[PBEsol] Fe8V4Y (space group #139): electronic DOS in a window of about ±0.4 eV centered on the Fermi energy = 1.184 states/eV per atom, near-EF spin polarization = -4.67 %, maximum local spin moment = 1.317 μ_B
[r2SCAN] (010)-oriented Si surface (space group #12), H-capped slab of thickness 7.7 Å: E_vac − E_VBM = 5.57 eV
[PBEsol] NiPtFe, (100) thin film, around 8 Å in thickness, indices relative to the ordered structure's axes, outermost Fe exchanged for Pd: magnetization M = 0.87 Bohr magnetons per atom
[PBEsol] Mn7P4 (space group P-6m2), neutral Mn vacancy (11-fold site), 33-atom cell: electronic DOS in a window of about ±0.4 eV centered on the Fermi energy = 0.872 states/eV per atom, near-EF spin polarization = 0.52 %, net spin magnetisation per cell = 33.54 μ_B, maximum local spin moment = 3.454 μ_B
[r2SCAN] rock-salt InSe (space group Fm-3m), (001) surface, 8.7 Å film: vacuum work function = 4.33 eV; vs experiment: InSe (R3m): work function 4.5 eV ((001) face, XPS secondary-electron cutoff)
[r²SCAN+D3(BJ)] double perovskite WLaMgNaO6 (space group #12), rubidium at the sodium position, substituted fraction x = 1/4: substitution energy E_sub = 0.21 eV
[r2SCAN] HfNbCoSi2 (space group C2/m): unit-cell edge length a = 9.625 Å, length of lattice vector b = 3.817 Å, lattice parameter c = 9.190 Å, calculated density = 8.729 g/cm³, average distance from each atom to its closest neighbor = 2.404 Å, angle between the a and c axes of the conventional cell = 119.4 degrees
[MGGAC] Ga2PBi (space group I-42d), (110) surface, 10.4 Å film: electron affinity (EA) = 4.08 eV
[LDA] AgRh3Ni5 (space group Fmm2): electronic DOS in a window of about ±0.4 eV centered on the Fermi energy = 1.578 states/eV per atom, near-EF spin polarization = -29.28 %, maximum local spin moment = 0.681 μ_B
[HSE06] GaInTe3 (space group #5): calculated band gap Eg = 1.05 eV
[LDA] Al6C3N2 (space group #166), sulfur at the carbon position (6-fold site), substituted fraction x = 1/12 (remark: doubtful): net spin magnetisation per cell = 0.439 μ_B, maximum local spin moment = 0.058 μ_B
[PET-MAD-S 1.6 (machine-learned potential)] HgTl2Br4 (space group #12) (remark: without LO-TO splitting): ω_max(Γ) = 200 1/cm
[r2SCAN] WCoMg2O6 (space group #146), lithium at the magnesium position (site 1 of 2), substituted fraction x = 1/8 (remark: doubtful: the run may have ended in a false, metastable or unconverged electronic or spin state): calculated widest DOS gap near the Fermi level EF = 1.270 eV, calculated E_gap (HOMO-LUMO) = 0.000 eV
[PET-MAD-S 1.6 (machine-learned potential)] ordered Ga0.4Al0.6P (space group #5), silicon at the aluminum position (site 2 of 2), substituted fraction x = 1/9: substitution energy E_sub = 1.11 eV
[PET-OMAD-S (machine-learned potential)] Ga2CuSc (space group #63), gold at the copper position, substituted fraction x = 1/8: substitution energy E_sub = -0.41 eV
[HSE06] (110)-oriented CrGdO4 zircon surface, 7.6 Å thick film: vacuum work function = 5.70 eV